First-principles data

Ti3NbAl12 [Im-3m, #229]
functional: DFT-PBEsol
average volume per atom: 15.5 Å³/atom

SrCa2In4O9 [R32, #155]
functional: DFT (r2SCAN)
average volume per atom: 14.1 Å³/atom

In3AlSb2As2 [Amm2, #38]
functional: DFT (r2SCAN)
average volume per atom: 30.2 Å³/atom

Hf2ZrTiN4 [R-3m, #166]
functional: DFT-PBEsol
average volume per atom: 11.0 Å³/atom

copper gallium diselenide [I-42m, #121]
functional: LDA+U
average volume per atom: 21.9 Å³/atom
measured: CuGaSe2 (I-42d): volume = 21.76 Å³/atom (293 K, diffraction)

Sc6P3Sb2Bi [C2/m, #12]
functional: DFT (r2SCAN)
average volume per atom: 22.2 Å³/atom

ordered SrMg0.5Zn0.5 [Fm-3m, #225]
functional: SevenNet-0 (machine-learned potential)
average volume per atom: 33.4 Å³/atom

FeZn2Al6 [P-62m, #189]
functional: PET-OMat-S (machine-learned potential)
average volume per atom: 15.1 Å³/atom

CsLiCu2Br4 [I222]
functional: DFT (r2SCAN)
average volume per atom: 32.3 Å³/atom

Ti2Ta3Si4 [P2_1/c, #14]
functional: HSE12s
average volume per atom: 15.4 Å³/atom

rutile titanium dioxide
functional: SevenNet-l3i5 (machine-learned potential)
average volume per atom: 10.7 Å³/atom
measured: volume = 10.41 Å³/atom (diffraction)

VSnSe4 [P2/m, #10]
functional: rev-vdW-DF2
average volume per atom: 23.1 Å³/atom

AlGa3Se4TeS [Pm, #6]
functional: DFT-PBEsol
average volume per atom: 27.7 Å³/atom

Pb2SnSTe2 [I4/mmm, #139]
functional: DFT-PBEsol
average volume per atom: 30.5 Å³/atom

Ti2Pd2AlSb [I-42d]
functional: DFT-PBEsol
average volume per atom: 18.3 Å³/atom

KAgO2 [P2/m, #10]
functional: DFT (r2SCAN)
average volume per atom: 15.7 Å³/atom